Computed values

Crystal, Symmetry, Case, Functional, Remark, Result, lab value
Ca3Pd2, R-3, "neutral Ca vacancy (4-fold site), 30-atom cell, Ca-rich", DFT (r2SCAN), -, formation enthalpy 2.25 eV, -
Sr6MgAg, I4/mmm, "(100) surface, 11.4 Å film", BLYP, doubtful: it includes the strain energy of another functional's geometry, surface energy per unit area 0.39 J/m², -
CaWO4, I41/a, "(101) surface, 14.2 Å film", DFT (r2SCAN), doubtful: the cell isn't fully relaxed, surface energy per unit area 0.70 J/m², -
monoclinic Sr₂Ag(0 0 1) surface, "C2/m, No. 12", 15.0 Å thin film, BEEF-vdW, doubtful: it includes the strain energy of another functional's geometry, surface energy per unit area 0.48 J/m², -
monoclinic Hf₂CoAu(0 1 0) surface, "P2₁/m, No. 11", 4.2 Å thin film, rMS-RPBEl, -, work function Φ 4.00 eV, -
tetragonal LaRuPdSi₂, "I4̄m2, No. 119", -, PET-MAD-S 1.6 (machine-learned potential), -, formation energy per atom -0.92 eV/atom, -
Ag, Im-3m, -, DFT (LDA), -, volume per atom 16.3 Å^3/atom, "Ag (Fm-3m): volume 17.05 Å³/atom (293 K, diffraction)"
cubic ReAl₁₂, "Im3̄, No. 204", "In_{Al} center, doped with 8.33% indium", DFT (r2SCAN), -, unit cell dimension a 7.574 angstrom; average distance from the impurity site to the 11 nearest atoms 2.888 angstrom; ΔV_atom/V_atom 3.739 %, -
L12 Ni₃Ge, -, "Pb_{Ge} center, 1-in-8 replacement", hybrid DFT (HSE06), -, average DOS within approximately ±0.4 eV of the Fermi level 0.465 states/eV per atom, -
orthorhombic TiNbWRu, "Pmmm, No. 47", "neutral V_{Ru} center, simulation box of 32 atoms", r2SCAN+SOC, -, average DOS within approximately ±0.4 eV of the Fermi level 0.707 states/eV per atom, -
stannite-type Cu₂ZnSiS₄, -, "Au_{Zn} center, 1-in-4 replacement", DFT (LDA), -, calculated maximum bandgap in the neighbourhood of the Fermi energy 1.076 eV; calculated occupied-unoccupied gap 0.000 eV, "undoped Cu2ZnSiS4 (α, orthorhombic): band gap 3.25 eV"
orthorhombic ZrPdIn₂(0 0 1) surface, "Cmcm, No. 63", 13.9 Å thin film, HISS, -, work function Φ 4.19 eV, -
tetragonal HgGeSb₂(1 1 0) surface, "I4̄2d, No. 122", 11.2 Å thin film, GAM, -, surface energy per unit area 0.29 J/m², -
MgVN2, R-3m, "(10-10) surface, 5.8 Å film", DFT (r2SCAN), -, average DOS within approximately ±0.2 eV of the Fermi level 0.131 states/eV per atom; spin polarization near the Fermi level 79.81 %; max. atomic spin moment m_s 1.577 μ_B, -
monoclinic ZrPtSe₄, "C2/m, No. 12", "free-standing 2D crystal, 2 layers thick", r2SCAN+rVV10+SOC, -, ionization energy 5.47 eV, -
tetragonal Sr₈PtBi₅, "I4̄, No. 82", "neutral Pt_{Bi} center (site 1 of 2), simulation box of 28 atoms", HISS, -, average DOS within approximately ±0.4 eV of the Fermi level 0.422 states/eV per atom, -
β-SeO2, Pmc21, "Fe substituting for Se (site 1 of 2), 12.5% Fe", rVV10, -, total magnetic moment per cell 4 μ_B; max. atomic spin moment m_s 3.014 μ_B, -
trigonal Hf₅Se₇Te₃, "P3m1, No. 156", "Sn_{Hf} center (site 5 of 5), 1-in-15 replacement", rVV10, -, average DOS within approximately ±0.4 eV of the Fermi level 0.243 states/eV per atom, -
tetragonal CoPtZn₂, "P4/mmm, No. 123", "neutral V_{Co} center, simulation box of 32 atoms", DFT (r2SCAN), -, average DOS within approximately ±0.4 eV of the Fermi level 0.346 states/eV per atom; spin polarization near the Fermi level -23.10 %; total magnetic moment per cell 10.21 μ_B; max. atomic spin moment m_s 1.706 μ_B, -
hexagonal Zr₅Si₄, "P6₃/mcm, No. 193", "neutral V_{Zr} center (7-fold site), simulation box of 36 atoms", DFT-PBEsol, -, average DOS within approximately ±0.4 eV of the Fermi level 0.585 states/eV per atom, -
orthorhombic Mn₂Al₂SiGe, "Imma, No. 74", -, DFT (r2SCAN), -, magnetization M 0.65 μB per atom, -
orthorhombic HfScGe₂Sb₂, "Imma, No. 74", -, DFT-PBEsol, -, formation energy per atom -0.57 eV/atom, -
monoclinic Ti₂Se(1 0 0) surface, "C2/m, No. 12", 13.7 Å thin film, DFT-PBEsol, -, average DOS within approximately ±0.2 eV of the Fermi level 1.117 states/eV per atom, -
tetragonal Co₅Si(1 1 0) surface, "P4/mmm, No. 123", 9.1 Å thin film, DFT (r2SCAN), -, magnetization M 1.32 μB per atom, -